1. ordered Hg₀.₂Cd₀.₈S₀.₂Se₀.₈ in R3m: PET-OMAD-S (machine-learned potential) ΔE_f -0.50 eV per atom
2. La2GaSi2 in Immm: PET-MAD-S 1.6 (machine-learned potential) bulk elastic modulus 49 GPa
3. tetragonal BaO2 in I4/mmm, +4.5% shear strain between [001] and [110]: r²SCAN (remark: without LO-TO splitting) maximum zone-center phonon frequency (no LO-TO splitting) 911 cm⁻¹; vs experiment: unstrained BaO2 (I4/mmm): highest zone-centre phonon = 843 cm⁻¹ (powder, Raman)
4. ZrSnPtS₆ in P3m1: rVV10 volume per atom 21.9 Å^3/atom
5. SnZnTe2 in P3m1: LDA ΔE_f -0.18 eV per atom
6. LiAg₅Sb₂O₈ in P4̄: AM05 ΔE_f -0.64 eV per atom
7. Y₂Ag₃ in I4/mmm: GGA-PBEsol volume per atom 21.6 Å^3/atom
8. SiGe₅P₆ in Cm: r2SCAN+D3(BJ) (remark: without LO-TO splitting) maximum zone-center phonon frequency (no LO-TO splitting) 481 cm⁻¹
9. LaYO₄ in P1: r²SCAN volume per atom 14.2 Å^3/atom
10. HfSnO in P3m1: GGA-PBEsol lowest zone-centre optic mode frequency (negative when imaginary) 63.47 cm⁻¹
11. Y₃Al₂InN₆ in C2/m: r²SCAN ΔE_f -1.19 eV per atom
12. TaNbWMo in I4/mmm: r2SCAN+SOC N(E) within ~0.4 eV of E_F 0.716 states/eV per atom, alloy formation enthalpy from the P4/mmm parent compounds Ta₂WMo and Nb₂WMo -0.089 meV/atom